N12 predicts that monoclinic CaBiSe₂Br (C2/m) (+0.75% biaxial strain parallel to (001)) has an electron effective mass of 0.29 mₑ.

r2SCAN predicts that PtMn (P4/mmm) (+2% biaxial strain in the (100) plane) has a maximum local spin moment of 4.160 Bohr magnetons, an E_strained − E_unstrained of 12.26 meV/atom and an average in-plane stress (tensile positive) of 6.445 GPa. In the lab, unstrained PtMn (P4/mmm) shows an ordered moment of 4.3 μB (powder, for Mn, 295 K, neutron diffraction).